Simulation summary

[r2SCAN] C49 hafnium digermanide, +1% [001] uniaxial strain: volume = 17.9 Å³/atom [expt.: unstrained HfGe2 (Cmcm): volume = 18.03 Å³/atom (diffraction)]